Computed values

| compound | symmetry | case | measured | functional | result |
|---|---|---|---|---|---|
| Ti3Zn2Al | P4/mmm | - | - | PET-OMat-S (machine-learned potential) | min. optical phonon freq. at Γ (imag. as negative) 105.3 cm⁻¹ |
| Ca2Pd2Li | Immm | - | - | GGA-PBEsol | min. optical phonon freq. at Γ (imag. as negative) 97.56 cm⁻¹; electron-phonon coupling strength λ 0.140; electronic MFP λ_e (T = 300 K) 24.43 nm |
| LaZnPO | R-3m | -3% axial strain in the [11-20] direction | - | HSE03 | min. optical phonon freq. at Γ (imag. as negative) 77.81 cm⁻¹ |
| InGaO3 II | - | - | - | GGA-PBEsol | min. optical phonon freq. at Γ (imag. as negative) 82.22 cm⁻¹; κ_l,avg (300 K) 21.16 W/mK; in-plane (⊥ c) lattice thermal conductivity at 300 K 21.87 W/mK; lattice thermal conductivity in the c direction at 300 K 19.73 W/mK; average κ_L at 300 K (isotopically pure) 21.25 W/mK |
| AsTe2 | C2/m | +4.5% shear deformation between [001] and [010] | - | vdW-DF3-opt1 | min. optical phonon freq. at Γ (imag. as negative) 46.64 cm⁻¹ |
| RuNiGaMg | Pmmm | - | - | BEEF-vdW | min. optical phonon freq. at Γ (imag. as negative) 111.7 cm⁻¹ |
| Hg3SbS4 | P-43m | - | - | PET-OMAD-S (machine-learned potential) | min. optical phonon freq. at Γ (imag. as negative) -37.49 cm⁻¹ |
| Ba2GaAl | R3m | - | - | HSE | min. optical phonon freq. at Γ (imag. as negative) 53.40 cm⁻¹ |
| Li2TiI6 | R-3 | on the lattice of Li2HfI6 | - | r²SCAN+D3(BJ) | min. optical phonon freq. at Γ (imag. as negative) 46.26 cm⁻¹ |
| W2Ta | Cmmm | - | - | r²SCAN | min. optical phonon freq. at Γ (imag. as negative) 121.2 cm⁻¹ |
| Au2TiAl | Fm-3m | - | - | GGA-PBEsol | min. optical phonon freq. at Γ (imag. as negative) 81.84 cm⁻¹ |
| MgB2SiO6 | R-3 | - | - | r²SCAN | min. optical phonon freq. at Γ (imag. as negative) 295.1 cm⁻¹ |
| chalcopyrite AgInTe2 | - | - | thermal conductivity = 0.8 W/(m K) (chalcopyrite, polycrystal, total thermal conductivity), thermal conductivity = 1.55 W/(m K) (chalcopyrite) | GGA-PBEsol | min. optical phonon freq. at Γ (imag. as negative) 30.56 cm⁻¹; κ_l,avg (300 K) 2.990 W/mK; in-plane (⊥ c) lattice thermal conductivity at 300 K 2.970 W/mK; average κ_L at 300 K (isotopically pure) 3.002 W/mK |
| Pb4SnSTe4 | R3m | - | - | PET-OMAD-S (machine-learned potential) | min. optical phonon freq. at Γ (imag. as negative) 30.86 cm⁻¹; κ_l,avg (300 K) 1.059 W/mK; in-plane (⊥ c) lattice thermal conductivity at 300 K 0.998 W/mK; lattice thermal conductivity in the c direction at 300 K 1.180 W/mK; average κ_L at 300 K (isotopically pure) 1.060 W/mK |
| Y3Au2In | P4/mmm | biaxial ε_∥ = -1%, (100) plane | - | r²SCAN | min. optical phonon freq. at Γ (imag. as negative) 43.57 cm⁻¹ |
| Mg3NSb | Pm-3m | - | - | GGA-PBEsol | min. optical phonon freq. at Γ (imag. as negative) 152.5 cm⁻¹; κ_l,avg (300 K) 8.285 W/mK; average κ_L at 300 K (isotopically pure) 8.500 W/mK |
| CdHg5S2Se4 | P1 | biaxial ε_∥ = +0.5%, (001) plane | - | r²SCAN | min. optical phonon freq. at Γ (imag. as negative) 19.44 cm⁻¹ |
| YScCu2O2Te2 | P4mm | - | - | r²SCAN | min. optical phonon freq. at Γ (imag. as negative) 47.04 cm⁻¹; relative permittivity ε_r (electronic contribution, averaged over directions) 9.320; long-wavelength index of refraction (isotropic average) 3.053 |
| MgCd3S4 | C2/m | in the MgCd3Se4 lattice | - | r²SCAN | min. optical phonon freq. at Γ (imag. as negative) -29.78 cm⁻¹ |
| W3Fe5 | P4/mmm | - | - | GGA-PBEsol | min. optical phonon freq. at Γ (imag. as negative) 81.99 cm⁻¹ |
| BeO | P42/mnm | -1% uniaxial strain along [110] | - | r²SCAN | min. optical phonon freq. at Γ (imag. as negative) 186.7 cm⁻¹ |
| Mg6TiO8 | Fm-3m | +1.5% axial strain along [001] at fixed cross-section | - | r²SCAN | min. optical phonon freq. at Γ (imag. as negative) 185.8 cm⁻¹ |
| zircon-type LuPO4 | I41/amd | +1.5% uniaxial strain along [001] | unstrained LuPO4 (I41/amd): thermal conductivity = 11.97 W/(m K) (polycrystal, 98% dense, 293 K, from thermal diffusivity and specific heat) | GGA-PBEsol | min. optical phonon freq. at Γ (imag. as negative) 118.4 cm⁻¹; κ_l,avg (300 K) 12.11 W/mK; in-plane (⊥ c) lattice thermal conductivity at 300 K 11.36 W/mK; lattice thermal conductivity in the c direction at 300 K 13.60 W/mK; average κ_L at 300 K (isotopically pure) 12.13 W/mK |
| CsN3 | R-3m | - | - | PET-MAD-S 1.6 (machine-learned potential) | min. optical phonon freq. at Γ (imag. as negative) 101.0 cm⁻¹ |